Within AM05, Cu3Mg(OH)6Cl2 (space group P-3m1) is found to have an atomic volume of 10.8 Å3/atom. In experiments on it, the volume is 10.88 Å³/atom (293 K, diffraction). Within r2SCAN+D3, MnP-type PtSi is found to have an a-axis length of 5.583 Å, a cell parameter along the b axis of 3.591 Å and a cell parameter along the c axis of 5.924 Å. As measured, PtSi (Pnma) has a = 5.61, b = 3.6, c = 5.95 Å (powder, X-ray diffraction, on the paper's own axes). Within r2SCAN+rVV10, rock-salt CaO (space group Fm-3m) is found to have an ω_TO(Γ) of 292 cm-1. Measurements on it find a zone-centre TO phonon of 295 cm⁻¹. antiperovskite Ni3MgC was studied in HSE06+D3, where its a-axis length equals 3.730 Å. As measured, Ni3MgC (Pm-3m) has a = 3.811 Å (cubic antiperovskite). Within PBE0, MgO (space group Fm-3m, cubic) is found to have an atomic volume of 9.3 Å3/atom. Measurements on it find a volume of 9.31 Å³/atom (296 K, diffraction). rhombohedral AlLaO3 was studied in vdW-DF2, where its atomic volume equals 11.7 Å3/atom. Experimentally, it has a volume of 10.85 Å³/atom (diffraction). Within PBE+D3, NH4Cl phase III is found to have an a-axis length of 3.809 Å. Within AM05, OsNaO3 (space group Pnma, orthorhombic) is found to have a G_iso of 93.6 GPa, an isotropic modulus of elasticity E of 235 GPa, an isotropic Poisson's ratio of 0.253, a C11 of 280 GPa, a C12 of 68.0 GPa and a C13 of 143 GPa. tellurantimony (Sb2Te3) was studied in vdW-DF2, where its formation energy from the elements equals -0.10 eV atom⁻¹. Measurements on it find a formation enthalpy of -56.49 kJ/mol (273 K, metal solution calorimetry). FeLiPO4 (space group Pnma, orthorhombic) was studied in AM05 (remark: in its own antiferromagnetic order), where its net spin moment equals 0.00 μB/atom. Experiment gives it a saturation moment per atom of 0.6286 μB (orthorhombic olivine, single crystal, in a saturating field, 5 K, pulsed-field magnetization). Within HSE06 hybrid DFT, InCl3 (space group C2/m, monoclinic) is found to have a formation energy from the elements of -1.25 eV atom⁻¹. Measurements on it find a formation enthalpy of -128.4 kcal/mol (298 K). cotunnite-type SnCl2 (space group Pnma, orthorhombic) was studied in HSE06 hybrid DFT, where its calculated E_g (direct) equals 4.06 eV. As measured, it has a band gap of 3.9 eV.